Computed values

r2SCAN run on Bi2ZnSe4 in Fd-3m finished: formation energy = -0.47 eV per atom
HSE06 run on LuAlO3 in P63/mmc finished: calculated least direct gap = 5.66 eV, density = 7.32 g/cm³, energy above competing phases = 84 meV/atom [measured: LuAlO3 (perovskite, Pnma): density 8.34 g/cm³ (single crystal)]
r2SCAN run on rhombohedral bismuth scandate in No. 148 finished: calculated least direct gap = 3.98 eV
r2SCAN run on Na2PdAs2 in Cmcm finished: calculated band gap = 0.37 eV
PBE run on cubic zirconium in No. 223 finished: volume = 22.9 Å³ per atom [measured: Zr (Im-3m): volume 23.72 Å³/atom (diffraction)]
an optimally tuned hybrid (PBE-based, with a spin-orbit correction) run on orthorhombic TlSrI3 in No. 62 finished: calculated excess of the least direct gap over the band gap, by the optimally tuned hybrid = 0.00 eV
PBEsol+DMFT at 600 K, paramagnetic run on monoclinic K2Mn2O3 in No. 14 finished: largest instantaneous local moment along one axis by DMFT = 4.81 μB, paramagnet's largest lasting local moment along one axis by DMFT = 4.8 μB, gap of the paramagnet by DMFT = 2.5 eV
r2SCAN run on orthorhombic MgBeH4 in No. 63 finished: calculated band gap = 3.57 eV
HSE06 with spin-orbit coupling run on orthorhombic Cs2NiSb2 in No. 63 finished: calculated band gap = 1.36 eV
a learned potential, on a structure that the potential relaxed and DFT didn't run on triclinic sodium pyrosilicate in No. 1 finished: volume by a learned potential, on a structure that it relaxed and DFT didn't = 12.58 Å³ per atom, formation energy by a learned potential, on a structure that it relaxed and DFT didn't = -2.440 eV per atom, energy above rivals by a learned potential, on a structure that it relaxed and DFT didn't = 59 meV per atom [measured: Na6Si2O7 (phase not stated): formation enthalpy -3583 kJ/mol (298 K)]
HSE06 run on orthorhombic Sr5NbN5 in No. 57 finished: electronic permittivity = 5.17, lowest optical vibration at Γ = 31 cm⁻¹, highest vibration at Γ, with the longitudinal shift = 794 cm⁻¹
r²SCAN+rVV10 run on orthorhombic LaLuSe3 in No. 62, non-spin-polarized finished: density = 6.76 g/cm³, cohesive energy = 5.62 eV/atom
r²SCAN+U run on monoclinic CoSi2O5 in No. 4 finished: volume = 13.5 Å³ per atom
r²SCAN+U run on rhombohedral VReCl6 in No. 148 finished: largest atomic moment = 2.41 μB, magnetisation = 0.00 T, lead of parallel spins over the best other order = -41 meV per magnetic atom
r2SCAN run on orthorhombic PdSn3 in No. 64 finished: bulk modulus = 73 GPa
r2SCAN run on orthorhombic Sc2AlGe2 in No. 71 finished: formation energy = -0.72 eV per atom
PBE run on tetragonal LiNdSb2 in No. 129, species: N2 finished: energy given off on taking up N2 = 0.17 eV per molecule, mass that the first step takes up as N2 = 3.5 %
r²SCAN+U run on Cs2MoO3(SeO3) in Pnma finished: volume = 20.4 Å³ per atom
r²SCAN+U run on tetragonal Ba4Ti2O5Cl4 in No. 123 finished: calculated band gap = 0.00 eV
r2SCAN run on tetragonal LiMn5N4 in No. 111 finished: density = 4.74 g/cm³, cohesive energy = 4.04 eV/atom, states at Fermi level = 0.337 per eV per atom
r2SCAN run on Cs2MgBrCl3 in Pnma finished: volume = 35.9 Å³ per atom
r2SCAN run on orthorhombic TiNiBe in No. 62 finished: density = 5.44 g/cm³, cohesive energy = 4.72 eV/atom, states at Fermi level = 0.62 per eV per atom
PBE run on LiBr·H2O in Pmma finished: volume = 13.3 Å³ per atom [measured: LiH2BrO (Cmcm): volume 12.80 Å³/atom (diffraction)]
HSEsol run on hexagonal KTaS3 in No. 186 finished: calculated band gap = 0.66 eV